* B5P2As2Sb [Imm2]: SCAN hole mass (harmonic mean over directions) 0.256 m_e
* manganese dioxide [P4_2nm]: PBE hole mass (harmonic mean over directions) 2.109 m_e, largest spin moment on one atom 2.514 μB [experiment: MnO2 (rutile, P42/mnm): ordered moment 2.34 μB (for Mn, neutron scattering)]